Crystal & Space group & Functional & Magnetic moment [μB per atom] & expt. \\
\hline
Rb4Au3I7 & R3m & PBE & 0.00 & - \\
L12 Fe3Ge & - & r²SCAN & 1.95 & saturation moment per atom 1.65 μB (cubic L1_2 (ε1), 0 K) \\
HgNO2 (mercury(I) nitrite) & P2_1/c, #14 & r2SCAN+rVV10 & 0.00 & - \\
SrBeO2 & Cmce, #64 & r²SCAN & 0.00 & - \\
LaTe & P63/mmc & r²SCAN & 0.00 & - \\
PtBr2 (platinous bromide) & C2/c, #15 & r2SCAN+rVV10 & 0.00 & - \\
Pb2TiReO6 & C2/m, #12 & r2SCAN+U & 0.00 & - \\
LiY2AsSe2 & P-3m1, #164 & HSE06 & 0.00 & - \\
MnCoNiGe & F-43m & r²SCAN & 1.49 & MnCoNiGe (alloy, Fm-3m): saturation moment per atom 1.025 μB (5 K, magnetisation isotherm to 50 kOe) \\
zinc-blende lithium bromide & - & PBE & 0.00 & - \\
Na4Sr2O(PO4)2 & I4/mmm, #139 & r²SCAN & 0.00 & - \\
ordered Sc0.5Al0.5N & P3m1, #156 & r2SCAN+rVV10 & 0.00 & - \\
Y2SbS3I3 & P2_1/m, #11 & r2SCAN+D4 & 0.00 & - \\
Li2AgPb & F-43m, #216 & r²SCAN & 0.00 & - \\
Na4P2S6 & C2/m & r²SCAN & 0.00 & - \\
TiBeGe & P4/nmm, #129 & r²SCAN & 0.00 & - \\